* GeS2 in I41/a: HSE06 volume 63.5 Å³ per atom [expt.: GeS2 (I-42d): volume 22.88 Å³/atom (diffraction)]
* Mn<sub>4</sub>PdPt<sub>3</sub> intermetallic in I4/mmm, No. 139: BEEF-vdW formation energy -0.52 eV per atom
* palladium germanide (Pd<sub>3</sub>Ge<sub>2</sub>) in Cmcm, No. 63: r2SCAN net magnetic moment 0.00 μB per atom
* monoclinic HfO<sub>2</sub>: HSE06 calculated least direct gap 5.77 eV [expt.: smallest direct gap 5.61 eV (monoclinic, powder, 300 K, diffuse reflectance)]
* Mg2WSe5 in P2: r²SCAN+rVV10 formation energy -0.88 eV per atom
* Na<sub>4</sub>Li<sub>7</sub>Cu<sub>3</sub>SnTe<sub>9</sub> in C222<sub>1</sub>, No. 20: HSEsol volume 24.6 Å³ per atom
* copper zinc nickel oxide (CuZnNiO<sub>3</sub>) in Cmcm, No. 63: r²SCAN+U net magnetic moment 0.00 μB per atom
* manganese oxide (MnO<sub>2</sub>) in I4/m, No. 87: r²SCAN+U largest altermagnetic splitting 0.30 eV, mean altermagnetic splitting 0.056 eV, lead of the best altermagnetic order over the best other 8.8 meV per magnetic atom
* Cs<sub>9</sub>(CN)<sub>2</sub>I<sub>7</sub> in P2/m, No. 10: r2SCAN formation energy -1.35 eV per atom
* Ti<sub>2</sub>MoCr intermetallic in P2<sub>1</sub>/m, No. 11: r2SCAN volume 15.6 Å³ per atom
* rock-salt NaF in Fm-3m, No. 225: r²SCAN0 net magnetic moment 0.00 μB per atom
* technetium zinc silicide (Tc<sub>2</sub>ZnSi<sub>3</sub>) in C2/c, No. 15: HSE06 calculated least direct gap 0.90 eV